1. cubic TiZrBa2O6 [Fm-3m]: PBEsol+U theoretical E_gap 2.43 eV [observed: TiZrBa2O6 (alloy, Pm-3m): band gap = 3.3 eV (diffuse reflectance)]
2. LiInI4 [P-3m1]: DFT-LDA theoretical E_gap 0.00 eV
3. trigonal Bi2Ni [P31m]: DFT (PBE) theoretical E_gap 0.00 eV
4. orthorhombic AlGa5P6 [C222], -1.2% biaxial strain parallel to (001): r2SCAN meta-GGA theoretical E_gap 1.75 eV
5. tetragonal InNaTe2 [I4/mcm], at 2 gigapascals: RPBE+D3 theoretical E_gap 0.68 eV
6. orthorhombic Ti3SrBa2O9 [Pmm2]: r2SCAN meta-GGA theoretical E_gap 2.25 eV
7. hexagonal ordered W0.5Mo0.5O2 [P-6m2], +0.5% strain applied along the [1-100] axis: HSE06 hybrid DFT theoretical E_gap 0.93 eV
8. tetragonal Pt3Fe [P4/mmm]: RPBE theoretical E_gap 0.00 eV
9. α-aluminium sulfide: PBE0@PBE theoretical E_gap 4.83 eV [observed: band gap = 4.1 eV]
10. rhombohedral PbGeMo2Te6 [R3], +3% biaxial strain parallel to (0001): LDA (VWN) theoretical E_gap 0.00 eV
11. rhombohedral Hf2ZnMgO6 [R3], at 6 gigapascals: DFT (PBE) theoretical E_gap 4.77 eV
12. monoclinic V3NbSe8 [C2/m]: r2SCAN meta-GGA theoretical E_gap 0.00 eV
13. rocksalt lithium hydride, -0.8% strain applied along the [111] axis: GW (G0W0 from LDA) theoretical E_gap 4.62 eV
14. alpha-LiFeO2-type lithium indium oxide, -2% strain applied along the [001] axis: HSE06@PBE theoretical E_gap 3.41 eV [observed: unstrained LiInO2 (tetragonal, I41/amd): band gap = 4.0 eV (powder, UV-vis diffuse reflectance)]
15. InCu7O4 [C2/m]: PBE+D3(BJ) theoretical E_gap 0.51 eV
16. AlB3As4 [Pmm2]: DFT-LDA theoretical E_gap 0.65 eV
17. GeSb2Se2Te2, isolated sheet, -1.5% in-plane biaxial strain: TPSS theoretical E_gap 0.49 eV
18. hexagonal CrLiNBr [P-6m2], at 4 gigapascals: vdW-DF-cx theoretical E_gap 0.00 eV
19. Li4GeO4 [P-1]: DFT (PBEsol) theoretical E_gap 3.97 eV
20. BNbO4 [I41/amd]: r²SCAN+D3(BJ) theoretical E_gap 3.15 eV
21. cubic perovskite LAO, +3% strain along [111], no Poisson relaxation: GW (G0W0 from PBE) theoretical E_gap 4.71 eV [observed: unstrained LaAlO3 (amorphous): band gap = 5.6 eV]
22. Ti2CS MAX phase, at 4 gigapascals: revTPSS theoretical E_gap 0.00 eV [observed: Ti2CS (MAX phase, P63/mmc) at ambient pressure: band gap = 0 eV (a metal, no gap)]
23. rhombohedral Al3Fe3Se4O4 [R3m], constrained to the Fe3Al3S4O4 lattice: DFT (PBE) theoretical E_gap 0.00 eV
24. tetragonal Mg4SSeTe2 [P-42m], -0.5% biaxial strain parallel to (001): DFT (PBEsol) theoretical E_gap 1.65 eV
25. tetragonal NbZr2HfO8 [P-4m2], +0.75% biaxial strain parallel to (001): DFT-LDA theoretical E_gap 0.00 eV
26. α-Si3N4 [P31c]: vdW-DF-cx theoretical E_gap 4.61 eV [observed: optical gap = 5.6 eV (powder, diffuse reflectance edge)]
27. GeSb2Te4 [I-4m2], at 2 GPa: HSE06 hybrid DFT theoretical E_gap 0.00 eV
28. trigonal ordered MoSe1.5Te0.5 [P3m1], +0.8% biaxial strain parallel to (0001): DFT (PBE) theoretical E_gap 0.55 eV [observed: MoSe1.5Te0.5 (alloy, P63/mmc): optical gap = 1.42 eV (1 layer, photoluminescence peak)]
29. hexagonal titania [P6222], constrained to the GeO2 lattice: MS2 theoretical E_gap 4.37 eV [observed: unstrained TiO2 (phase not stated): band gap = 3.0 eV (bulk)]
30. rhombohedral Ge2Bi2Te5 [R3m]: PBEsol0 (remark: doubtful: the step to a band edge, which was taken from another method's bands, may not hold here) theoretical E_gap 0.81 eV
31. WMoS4 [R3m]: r²SCAN+rVV10 theoretical E_gap 0.91 eV [observed: Mo0.5W0.5S2 (R3m): band gap = 2.2 eV (nanostructure, 1 layer, 295 K, scanning tunnelling spectroscopy)]
32. tetragonal ordered GaSb0.5As0.5 [P-4m2], +3% biaxial strain parallel to (100): PBEsol+D3(BJ) theoretical E_gap 0.00 eV [observed: unstrained GaSb0.5As0.5 (alloy, F-43m): band gap = 0.81 eV]